Calculated properties

Compound & Symmetry & System & experimental value & Method & Remark & Result \\
\hline
(110) tetragonal TiIrO₄ surface & I4₁md & 6.9 Å slab & - & DFT-LDA & doubtful: it includes the strain energy of another functional's geometry & surface energy 1.91 J/m² \\
orthorhombic NbWB & Cmcm & - & - & BEEF-vdW & doubtful: it includes the strain energy of another functional's geometry & energy of formation -0.53 eV per atom \\
orthorhombic Ca₃SiO & Imma & - & band gap 0.87 eV (powder, diffuse reflectance) & HSEsol & - & theoretical band gap 0.56 eV \\
rock-salt ZrN & Fm-3m & - & - & BEEF-vdW & - & density of states within about 0.4 eV of the Fermi level 0.330 states/eV per atom \\
tetragonal Sr₂VInAl₂S₈ & P-42m & - & - & hybrid DFT (HSE06) & - & volume 24.9 Å³ per atom \\
Sr2Ir3AgGa4 & C222 & - & - & DFT (PBEsol) & - & density of states within about 0.4 eV of the Fermi level 0.467 states/eV per atom \\
YNbN2O & Pmc21 & - & - & MACE-MPA-0 (machine-learned potential) & - & lowest optical phonon at the zone centre (negative if imaginary) 87.55 cm⁻¹ \\
(010) monoclinic InAl₃As₃Sb surface & Cm & 10.4 Å slab & - & r2SCAN+D3(BJ) & doubtful: it includes the strain energy of another functional's geometry & surface energy 0.83 J/m² \\
(11-20) hexagonal Y₂Ni₂Te surface & P-6m2 & 8.0 Å slab & - & DFT (PBEsol) & - & work function 3.71 eV \\
orthorhombic MgZnSnO₄ & Imma & v_O⁰ defect (next to 1 Mg, 2 Sn and 1 Zn), 28-atom supercell & - & DFT (r2SCAN) & - & mean outward shift of the defect site's first shell of neighbours 0.011 Å; largest shift of a host atom 0.155 Å \\
(0001) rhombohedral Pd₃AuBi₂Sb₆ surface & R-3 & 3.7 Å slab & - & DFT (PBEsol) & - & surface energy 0.51 J/m² \\
tetragonal Pd₂AgSn & P4/mmm & - & - & DFT (r2SCAN) & - & lattice constant a 3.998 Å; lattice constant c 8.450 Å \\